First-principles data

cubic TaPtIn in F-43m, cubic | MS2 | atomic volume: 19.7 Å³/atom
trigonal Zr2PtAl3 in P3m1, trigonal, using the Ti2PtAl3 cell parameters | r2SCAN-L | theoretical bandgap energy: 0.00 eV
Tl2AsF5 in I4mm | SCAN+rVV10 | CBM effective mass: 0.61 m_e
monoclinic Li3TaO4 in C2/m, monoclinic | r2SCAN (remark: without LO-TO splitting) | highest optical phonon frequency at Γ: 761 cm-1
hexagonal La2Pd2GeAs in P-6m2, hexagonal, at 4 GPa | r2SCAN+D3(BJ)-ATM+SOC | atomic volume: 21.7 Å³/atom
trigonal Rb2LiRhBr6 in P-3m1, trigonal | AM05 (remark: doubtful) | orientationally averaged effective hole mass (harmonic average): 2.528 m_e
hexagonal TiAs in P-6m2, hexagonal, -3% equibiaxial strain in (0001), other strain components zero | HSE12s (remark: without LO-TO splitting) | highest optical phonon frequency at Γ: 283 cm-1
trigonal Ba3P2O2Se6 in P-3m1, trigonal, under biaxial strain of +1.5% in the (0001) plane | PBEsol (remark: without LO-TO splitting) | highest optical phonon frequency at Γ: 1055 cm-1
trigonal PdCuP2 in P-3m1, trigonal | PET-OMat-S (machine-learned potential) | atomic volume: 15.0 Å³/atom
trigonal Cs3HF2 in P-3m1, trigonal | PET-MAD-S 1.6 (machine-learned potential) | atomic volume: 28.5 Å³/atom
hexagonal ordered NaBeP0.5As0.5 in P-6m2, hexagonal | N12 | lowest ω_opt(Γ) (< 0 if imaginary): 83.85 cm-1 | average ε∞: 7.824 | orientationally averaged refractive index in the long-wavelength limit: 2.797
monoclinic SrBi2O4 in C2/m, monoclinic | vdW-DF-cx | theoretical lowest direct bandgap: 2.731 eV
tetragonal LaPd4In2 in I4/mmm, tetragonal | r2SCAN | atomic volume: 19.3 Å³/atom
delafossite PdCoO2 in R-3m, rhombohedral, sheared by +1.2% between the [11-20] and [1-100] axes | LDA | theoretical bandgap energy: 0.00 eV; vs measured: unstrained PdCoO2 (R-3m): band gap 0 eV (a metal, no gap)
Hg2GeSiAs4 in I-4 | revTPSS (remark: doubtful: it includes the strain energy of another functional's geometry) | formation energy: 0.05 eV per atom
orthorhombic ordered Sn0.25Si0.75 in Cmcm, orthorhombic, under biaxial strain of -2% in the (001) plane | LDA | atomic volume: 21.9 Å³/atom
rhombohedral AlBN2 in R3m, rhombohedral, at 10 GPa | r2SCAN (remark: doubtful) | c-axis component of the lattice thermal conductivity tensor at 300 K: 48.35 W/(m·K)
trigonal GeSi10C in P3m1, trigonal, under biaxial strain of +0.75% in the (11-20) plane | GFN1-xTB (tight binding) | lowest ω_opt(Γ) (< 0 if imaginary): 47.70 cm-1
rhombohedral KRhSe2 in R-3m, rhombohedral | revTPSS | atomic volume: 22.9 Å³/atom
LaHgHfBi3 in P21/m | MACE-MPA-0 (machine-learned potential) | G_VRH: 10.35 GPa | E_Hill: 29.08 GPa | Hill-averaged Poisson ratio: 0.405 | longitudinal sound velocity vl (polycrystalline): 2.460 km s⁻¹ | speed of sound (shear waves, polycrystal): 0.985 km s⁻¹ | Debye temperature from elastic constants: 107.3 K
rhombohedral LiN3 in R-3m, rhombohedral | PET-OMat-S (machine-learned potential) | formation energy: -0.23 eV per atom; vs measured: LiN3 (C2/m): formation enthalpy 10.8 kJ/mol (298 K)
CdB2O4 in Cccm | r2SCAN+D3(BJ) (remark: without LO-TO splitting) | highest optical phonon frequency at Γ: 1243 cm-1
Co3PtSi4 in R3, on the lattice of Co3NiSi4 | HSE06 | theoretical bandgap energy: 0.00 eV
rhombohedral SrLa2PbO6 in R-3, rhombohedral, using the SrLa2SnO6 cell parameters | r2SCAN | avg. NN distance rNN: 2.210 Å | ⟨dNN⟩ (Pb site, 6-fold coordination): 2.148 Å